Task: estimate the SG4 result for Ti2W3 (R-3m).
Answer: mean atomic volume 16 Å3/atom

Task: estimate the MACE-MPA-0 (machine-learned potential) result for CaTi2Ir2 (I4/mmm, #139) (remark: without LO-TO splitting).
Answer: ω_max(Γ) 254 cm^-1

In experiments on Na3AuS2 (R-3c), the volume is 23.31 Å³/atom (diffraction).
Q: What does DFT (r2SCAN) give for Na3AuS2 (R-3c)?
A: The mean atomic volume is 23 Å3/atom.

In the lab, unstrained ZnSe (wurtzite, P63mc) shows a band gap of 2.8 eV (0 K, direct).
Task: estimate the hybrid DFT (HSE06) result for wurtzite ZnSe (P63mc) (+3% uniaxial strain along [1-100]).
Answer: computed lowest direct bandgap 2.349 eV

Task: estimate the DFT-PBEsol result for CuAgZnSiSTe3 (P1).
Answer: ΔEf -0.2 eV per atom

Task: estimate the revTPSS result for Be2Cd2S3Te (R3m).
Answer: hole effective mass (harmonic mean over directions) 0.375 m₀

Measurements on FePd3 (Pm-3m) find a formation enthalpy of -63.99 kJ/mol (high-temperature direct synthesis calorimetry).
Q: What does MACE-MPA-0 (machine-learned potential) give for FePd3 (P4/mmm, #123)?
A: The ΔEf is -0.1 eV per atom.

Task: estimate the rigid-ion Morse (force field) result for TiSiO4 (Cmmm, #65).
Answer: lowest zone-centre optic mode frequency (negative when imaginary) 38.72 cm^-1

Task: estimate the DFT (LDA) result for CuAuCdGeTe4 (I-4).
Answer: ΔEf -0.1 eV per atom

Task: estimate the PET-OMAD-S (machine-learned potential) result for YAgSn (P-6m2, #187).
Answer: mean atomic volume 23 Å3/atom

Task: estimate the DFT (r2SCAN) result for RbNaZnF6 (P312, #149) (using the RbNaHgF6 cell parameters) (remark: doubtful: a missing or small moment may come from starting with too little spin, or none; without LO-TO splitting).
Answer: ω_max(Γ) 473 cm^-1

Task: estimate the DFT (r2SCAN) result for NiPdAg2O4 (P2/m, #10) (+2% equibiaxial strain in (001)).
Answer: longest Ag bond length in the first coordination shell 2.157 angstrom and out-of-plane strain normal to (001) -2.054 %

Q: What does DFT-PBEsol give for In2GeI4 (C2/m, #12) (remark: doubtful)?
A: The mean electronic dielectric constant ε∞ is 9.957 and the static refractive index n(0) averaged over directions is 3.155.

Task: estimate the hybrid DFT (HSE06) result for Ag4TiS4 (I-42m, #121).
Answer: density ρ 4.984 g/cm³, mean NN distance 2.419 angstrom, lattice constant a 6.048 angstrom, lattice constant c 11.07 angstrom and mean separation ⟨d⟩ between sulfur and its 5 closest neighbors 2.521 angstrom

Task: estimate the GW (G0W0 from r2SCAN) result for Tl2FBr (R-3m, #166).
Answer: computed lowest direct bandgap 3.596 eV

Q: What does r2SCAN+SOC give for MgPtCu2 (P4/mmm, #123)?
A: The DOS near EF (about ±0.4 eV) is 0.214 states/eV per atom.

Q: What does DFT (LDA) give for CuGa3As2Se2 (P-4m2) (at 1.5 GPa) (remark: without LO-TO splitting)?
A: The ω_max(Γ) is 286 cm^-1.

Q: What does DFT (LDA) give for BaSi (Cmcm, #63)?
A: The DOS near EF (about ±0.2 eV) is 0.353 states/eV per atom.

Q: What does r2SCAN+D3(BJ) give for Ca2Al2S2Se3 (P-3m1, #164)?
A: The computed lowest direct bandgap is 1.784 eV.

Q: What does PET-MAD-S 1.6 (machine-learned potential) give for Cd2Si2BiAs3 (C2, #5)?
A: The mean atomic volume is 26 Å3/atom.

Q: What does DFT-PBEsol give for ε-Au3In (P = 3 GPa)?
A: The lowest zone-centre optic mode frequency (negative when imaginary) is 48.13 cm^-1.

Q: What does DFT-PBEsol give for Rb3K3OTe2 (Fmm2)?
A: The electron band mass is 0.26 m₀.

Q: What does PET-OMAD-S (machine-learned potential) give for AgInTe2 (R-3m, #166)?
A: The Voigt–Reuss–Hill shear modulus is 20.31 GPa, the Hill Young's modulus EH is 54.29 GPa, the elastic constant C11 is 81.74 GPa, the elastic constant C12 is 38.04 GPa, the elastic constant C13 is 47.13 GPa and the elastic constant C33 is 69.78 GPa.

Task: estimate the hybrid DFT (HSE06) result for Ag2InGaTeSe3 (P1).
Answer: mean atomic volume 28 Å3/atom